Computed values

DFT (r2SCAN) run on Be2H2Se [I-42d, #122] finished: net moment = 0.00 μB per atom
DFT (r2SCAN) run on CuVO3 [R-3c, #167] finished: net moment = 0.00 μB per atom
DFT (r2SCAN) run on Zr6NbN8 [Fm-3m] finished: energy of formation = -1.78 eV per atom
DFT (r2SCAN) run on MgMn4S5 [I4/mmm, #139] finished: largest atomic moment = 4.31 μB, magnetisation = 0.00 T, lead of parallel spins over the best other order = -106 meV per magnetic atom
r²SCAN+rVV10 run on Cs2AlRe(CN)6 [Fm-3m, #225], (110)-oriented surface finished: surface energy = 1.00 J/m²
r²SCAN+rVV10 run on RbSbTeSe [P1], (110) surface finished: surface energy = 0.24 J/m²
DFT (r2SCAN) run on tantalum monoxide (TaO) [Pm-3m, #221], (310)-oriented surface finished: work function = 3.54 eV
DFT (r2SCAN) run on Pd5TlAs [P4/mmm, #123], (113)-oriented surface finished: work function = 4.60 eV
r²SCAN+rVV10 run on BaGe2Te3Se2 [Fd-3m, #227], temperature: 300 finished: lattice thermal conductivity in its best direction at 300 K by the Boltzmann equation in r2SCAN = 0.38 W/(m K), mean lattice thermal conductivity with one isotope of each element at 300 K by the Boltzmann equation in r2SCAN = 0.38 W/(m K), share of the heat-carrying phonons' scattering that is by four-phonon collisions at 300 K by the Boltzmann equation in r2SCAN = 17.3 %, free path beyond which half of the heat is carried at 300 K by the Boltzmann equation in r2SCAN = 18.4 nm, lattice thermal conductivity along a at 300 K by the Boltzmann equation in r2SCAN = 0.38 W/(m K), lattice thermal conductivity along b at 300 K by the Boltzmann equation in r2SCAN = 0.38 W/(m K)
hybrid DFT (HSE06) run on LaBi3Ge3Se9S3 [R3c, #161] finished: calculated least direct gap = 1.94 eV
G0W0 from r²SCAN run on K10Ge(PO4)4 [P1, #1], gap: G0W0 finished: calculated least direct gap by G0W0, before the exciton = 7.27 eV
r²SCAN+rVV10 run on Ge2Sb2Te3 [R-3m, #166] finished: calculated band gap = 0.00 eV
r²SCAN+rVV10 run on NaAgIn2Se4 [R3m, #160], (11-20)-oriented surface finished: surface energy = 0.48 J/m²
hybrid DFT (HSE06) run on KCaVO4 [P21/c, #14] finished: calculated least direct gap = 5.72 eV, density = 2.52 g/cm³, energy above competing phases = 47 meV/atom
hybrid DFT (HSE06) run on Tl2TaNbO6 [Imma] finished: calculated band gap = 1.01 eV
Boltzmann equation in r²SCAN run on ZrNiGe [Pnma, #62] (remark: without scattering by electrons; metallic, and in good metals electrons carry most of the heat; the lattice part leaves out scattering by electrons, so may be too high) finished: ratio of the best direction's lattice thermal conductivity to the worst's at 300 K by the Boltzmann equation in r2SCAN = 1.23, lattice thermal conductivity in its worst direction at 300 K by the Boltzmann equation in r2SCAN = 7.09 W/(m K), mean lattice thermal conductivity in r2SCAN at 300 K = 8.1 W/(m K)
DFT (r2SCAN) run on MnSi6C5N2 [I-4m2, #119] finished: calculated band gap = 1.57 eV
hybrid DFT (HSE06) run on ordered BiOI0.5Cl0.5 [Pmma, #51] finished: calculated band gap = 2.76 eV [expt.: BiOI0.5Cl0.5 (alloy, P4/nmm): band gap = 1.86 eV (optical absorption edge)]
hybrid DFT (HSE06) run on Ge2Si [Cmc21, #36] finished: volume = 21.9 Å³ per atom
DFT (r2SCAN) run on ordered Mg0.5Hg0.25Cd0.25S [P-42m, #111], temperature: 300 finished: lattice thermal conductivity in its best direction at 300 K by the Boltzmann equation in r2SCAN = 4.47 W/(m K), mean lattice thermal conductivity with one isotope of each element at 300 K by the Boltzmann equation in r2SCAN = 3.86 W/(m K), share of the heat-carrying phonons' scattering that is by four-phonon collisions at 300 K by the Boltzmann equation in r2SCAN = 24.5 %, free path beyond which half of the heat is carried at 300 K by the Boltzmann equation in r2SCAN = 14.7 nm, lattice thermal conductivity along a at 300 K by the Boltzmann equation in r2SCAN = 4.47 W/(m K), lattice thermal conductivity along b at 300 K by the Boltzmann equation in r2SCAN = 4.47 W/(m K)
DFT (r2SCAN) run on SrCu4Zn2 [P21/c, #14], (110)-oriented surface finished: work function = 2.99 eV
strained cells' stresses (r²SCAN) run on K3WN3 [Cmcm, #63], temperature: 600, bands: hse06, carriers: holes, doping: 19 finished: longitudinal modulus, as AMSET was given it = 92 GPa
hybrid DFT (HSE06) run on vaterite-type yttrium borate [C2/c, #15] finished: calculated band gap = 7.20 eV
strained cells' levels (r²SCAN, without spin-orbit coupling) run on Sn3Te2Se [Pnma, #62], temperature: 900, bands: hse06, carriers: electrons, doping: 19 finished: electrons' deformation potential = 3.4 eV
r²SCAN+rVV10 run on Li4CuAgSb2 [P-4m2, #115], (201)-oriented surface (remark: may be polar) finished: surface energy = 0.71 J/m²
DFT (r2SCAN) run on WIr2B6 [Cmcm, #63] finished: energy of formation = -0.23 eV per atom
r²SCAN+rVV10 run on CrSiS3 [R-3, #148] finished: volume = 18.9 Å³ per atom
DFT-PBEsol run on Hf3Al2Ge2 [Immm] finished: net moment = 0.00 μB per atom
DFT (r2SCAN) run on strontium subnitride (Sr2N) [R-3m, #166] finished: volume = 29.8 Å³ per atom
TASK run on ScAlCO [P-3m1, #164] finished: calculated excess of the least direct gap over the band gap in TASK = 0.61 eV
DFT (r2SCAN) run on ZrCdTl2 [P4/mmm, #123] finished: energy of formation = -0.06 eV per atom
r²SCAN+D4 run on Li2LuCu2Te4 [P-3m1] finished: net moment = 0.00 μB per atom